- ordered Mg$_{0.75}$Cd$_{0.25}$O (Cmmm, no. 65): r2SCAN meta-GGA heat of formation -2.47 eV/atom
- TiNi$_5$P (P4/mmm, no. 123): r2SCAN meta-GGA mass density 7.646 g/cm³, avg. NN distance r$_{NN}$ 2.320 Å, length of lattice vector a 3.598 Å, cell length c 6.247 Å, mean radius of the first coordination shell around the nickel site 2.420 Å
- TiSiO4 (Cmmm), +3% shear strain between [010] and [001]: DFT-LDA theoretical energy gap 0.98 eV
- Ni$_2$Ag$_2$SnSb (P4mm, no. 99): GGA-PBEsol (remark: doubtful) density of states N(E) averaged over approximately E$_F$ ± 0.2 eV 0.443 states/eV per atom
- TaVGe (I4/mmm): HSE06 hybrid DFT density of states N(E) averaged over approximately E$_F$ ± 0.2 eV 0.484 states/eV per atom
- CsRbCaCl4 (I4mm), -1.2% biaxial strain in the (001) plane: r2SCAN meta-GGA strain energy per atom 1.535 meV atom⁻¹, avg. in-plane stress (+ = tension) -0.609 GPa
- TaVPt$_6$ (Cmmm, no. 65), biaxially strained by +0.8% in the (001) plane: r2SCAN meta-GGA density of states N(E) averaged over approximately E$_F$ ± 0.2 eV 0.564 states/eV per atom, electron spin polarization in an energy window around E$_F$ 29.31 %, highest spin moment of any atom 1.548 μB, strain energy per atom 3.077 meV atom⁻¹, avg. in-plane stress (+ = tension) 3.987 GPa
- GaNbO4 (Cmcm): PET-MAD-S 1.6 (machine-learned potential) (remark: without LO-TO splitting) highest phonon wavenumber at q = 0 (without LO–TO splitting) 915 1/cm
- MgTiF$_6$ (Fm$\bar{3}$m, no. 225): r2SCAN meta-GGA (remark: doubtful) electron effective mass m* 6.32 m₀
- ordered ZnS$_{0.8}$Te$_{0.2}$ (R3m, no. 160), pressure: 1.5 GPa: WC volume 20.9 A^3/atom
- BaInFeF₆ (P3m1): r2SCAN+rVV10 highest spin moment of any atom 4.138 μB
- ZrSiC2 (P63mc): r2SCAN meta-GGA hole eff. mass (directional harmonic avg.) 0.291 m₀
- tetragonal YNbO$_4$ (I4$_1$/a, no. 88), +1.5% strain along the [001] axis, no transverse cell relaxation: HSE06 hybrid DFT theoretical minimum vertical band gap 5.651 eV; vs measured: unstrained YNbO4 (monoclinic fergusonite, C2/c): band gap 4.56 eV (powder, 300 K, diffuse reflectance)
- Rb$_2$KTeH (P4/mmm, no. 123): SG4 min. optical phonon freq. at Γ (imag. as negative) 42.43 1/cm, average high-frequency dielectric constant 4.046, direction-averaged n(0) 2.011, birefringence (n$_e$ − n$_o$) -0.014
- anatase TiO$_2$ (I4$_1$/amd, no. 141), uniaxial strain ∥ [001]: +0.8%: GGA-PBEsol (remark: without LO-TO splitting) highest phonon wavenumber at q = 0 (without LO–TO splitting) 622 1/cm; vs measured: unstrained TiO2 (anatase, I41/amd): highest zone-centre phonon 639 cm⁻¹ (powder, Raman)
- NaAgHgGeSSe$_3$ (P1, no. 1): r2SCAN meta-GGA (remark: doubtful) hole eff. mass (directional harmonic avg.) 1.084 m₀
- CoNi$_2$Ga$_3$ (P4/mmm, no. 123), pressure: 4 GPa: HSE06 hybrid DFT min. optical phonon freq. at Γ (imag. as negative) 110.9 1/cm
- ScAl2B2N5 (Imm2): DFT-LDA volume 8.8 A^3/atom
- PbSi$_3$O$_8$ (P2/m, no. 10): GGA-PBEsol volume 9.2 A^3/atom
- FeAu2Rh (I-4m2), at 4 GPa: vdW-DF2 volume 17.1 A^3/atom
- Nb2Pt (I4/mcm): HSE12 min. optical phonon freq. at Γ (imag. as negative) 103.1 1/cm
- corundum-type In2O3 (R-3c), -1.5% biaxial strain in the (11-20) plane: DFT-LDA strain energy per atom 4.488 meV atom⁻¹, avg. in-plane stress (+ = tension) -3.888 GPa
- Tl2PtBr5Cl (I4mm): WC theoretical energy gap 0.69 eV
- MoPt$_3$Cu$_2$ (P4/mmm, no. 123): GGA-PBEsol (ρλ)_ab 7.381 10⁻¹⁶ Ω m², product of resistivity and electron mean free path along the c direction 15.46 10⁻¹⁶ Ω m², VRH Poisson's ratio 0.312, speed of sound (longitudinal, polycrystalline) 4.862 km/s, transverse acoustic velocity v$_T$ in polycrystalline form 2.539 km/s, elastic Debye temperature θ$_D$ 352.6 K